Calculated properties

Crystal; Symmetry; System; Theory; Result; measured
BaCaC2O6; R-3m; -; PBEsol; static dielectric constant 12.3; -
Pb2CGe; R3m, no. 160; -; r2SCAN; "density of states within about 0.2 eV of the Fermi level 0.379 states/eV per atom; mean Fermi velocity 9.088 10⁵ m/s"; -
CdHgPBr; Pmm2, no. 25; P = 4 GPa; vdW-DF-cx; hole mass (harmonic mean over directions) 0.673 m_e; -
GaAlNSb; R3m, no. 160; P = 4 GPa; PBEsol; "lattice constant a 3.093 Å; lattice constant c 24.49 Å; density 5.707 g/cm³; mean distance to the nearest neighbour 2.096 Å"; -
ZrTi3Nb2N6; P4/mmm, no. 123; -; PET-OMat-S (machine-learned potential); volume 10.6 Å³/atom; -
VNi4ZnO8; F-43m; -; PBE+U; largest spin moment on one atom 1.700 μB; -
CsYSn2O6; I-42m, no. 121; -; PBEsol; volume 13.5 Å³/atom; -
B20 OsSi; -; (111) biaxial strain, ε = +2%; MACE-MPA-0 (machine-learned potential); volume 14.0 Å³/atom; unstrained OsSi (P213): volume = 13.22 Å³/atom (diffraction)